Calculated properties

With DFT-PBE, we obtain for GaAlNAs (R3m) (ε_[0001] = +0.5%, uniaxial) a cell length a of 3.544 Å, a c lattice constant of 18.34 Å, a D_calc of 4.635 g cm⁻³, an average nearest-neighbor distance of 2.113 Å, a smallest first-neighbour distance of gallium of 2.002 Å and a longest center-to-vertex distance in the Ga coordination polyhedron of 2.002 Å.
With DFT-PBE, we obtain for wurtzite cadmium monosulfide (P63mc) a cell length a of 4.203 Å, a c lattice constant of 6.840 Å, a D_calc of 4.584 g cm⁻³, an average nearest-neighbor distance of 2.569 Å and a smallest separation between any cadmium atom and another atom of 2.569 Å. When it is measured, a = 4.136, c = 6.714 Å and the density is 4.82 g/cm³ (greenockite, hexagonal).
Calculations on Fe3Co2Ni (P-3m1) with DFT-PBEsol yield a cell length a of 3.956 Å, a c lattice constant of 4.845 Å, a D_calc of 8.699 g cm⁻³, an average nearest-neighbor distance of 2.412 Å, a smallest first-neighbour distance of nickel of 2.423 Å and a longest center-to-vertex distance in the Ni coordination polyhedron of 2.431 Å.
With DFT-r2SCAN, we obtain for NiAs-type manganese monoantimonide a cell length a of 4.150 Å, a c lattice constant of 5.806 Å, a D_calc of 6.777 g cm⁻³ and an average nearest-neighbor distance of 2.801 Å. In the lab, it shows a = 4.12, c = 5.78 Å (NiAs type, composition may deviate from nominal) and a density of 6.9 g/cm³ (hexagonal, 298 K).
Calculations on moschelite (dimercury diiodide) with r2SCAN+D3(BJ) yield a cell length a of 4.939 Å, a c lattice constant of 11.77 Å, a D_calc of 7.576 g cm⁻³, an average nearest-neighbor distance of 2.696 Å and a smallest separation between any mercury atom and another atom of 2.626 Å. Measurements on HgI (I4/mmm) find a = 4.92, c = 11.6 Å (moschelite) and a density of 7.78 g/cm³ (tetragonal).
With DFT-PBE, we obtain for TbMnSi (Pnma) a cell length a of 6.996 Å, a cell parameter along the b axis of 4.128 Å and a c lattice constant of 7.730 Å. Experimentally, it has a = 6.992, b = 4.086, c = 7.974 Å (diffraction, on the paper's own axes).
Calculations on ordered Sr0.5Ca0.5PbO3 (P4/mmm) with DFT-PBEsol yield a cell length a of 4.215 Å, a c lattice constant of 8.427 Å, a D_calc of 7.079 g cm⁻³ and an average nearest-neighbor distance of 2.276 Å.
Calculations on ordered Zr0.5Ti0.5OS (Cmmm) with DFT-PBEsol yield a cell length a of 6.718 Å, a cell parameter along the b axis of 8.721 Å, a c lattice constant of 3.134 Å, a D_calc of 4.254 g cm⁻³ and an average nearest-neighbor distance of 2.162 Å.
With DFT-PBE, we obtain for In2AlN3 (P63mc) a cell length a of 3.419 Å, a c lattice constant of 16.82 Å, a D_calc of 5.823 g cm⁻³ and an average nearest-neighbor distance of 2.035 Å.
Calculations on Ba2Si3Ge (Imm2) (+3% uniaxial strain along [010]) with DFT-PBEsol yield a cell length a of 4.498 Å, a cell parameter along the b axis of 4.856 Å, a c lattice constant of 14.16 Å, a D_calc of 4.633 g cm⁻³, an average nearest-neighbor distance of 2.673 Å and a smallest first-neighbour distance of silicon of 2.333 Å.
With DFT-PBE, we obtain for SnSi3 (P3m1) (+1.6% biaxial strain in the (0001) plane) a cell length a of 4.120 Å, a c lattice constant of 6.693 Å, a D_calc of 3.425 g cm⁻³, an average nearest-neighbor distance of 2.453 Å, a smallest first-neighbour distance of silicon of 2.380 Å and a longest center-to-vertex distance in the Si coordination polyhedron of 2.633 Å.
With DFT-PBE, we obtain for DySmMn8C2 (P6/mmm) a cell length a of 5.173 Å and a c lattice constant of 6.811 Å.